Simulation summary

DFT (PBEsol) gives tetragonal PbTiO3 [P4mm, No. 99] (+1.6% equibiaxial strain in (001)) a unit-cell edge length a of 3.937 Å, a lattice parameter c of 4.048 Å, a density ρ of 8.022 g/cc, a ⟨d_NN⟩ of 2.016 Å, a shortest Pb–X distance (X in the first shell) of 2.530 Å and a d_max from Pb to its first coordination shell of 2.812 Å. In the lab, unstrained PbTiO3 (P4mm) shows a density of 7.72 g/cm³ (ceramic). In the lab, unstrained PbTiO3 (P4mm) shows a = 3.904, c = 4.157 Å (295 K, experimental ambient value quoted from Joseph et al.).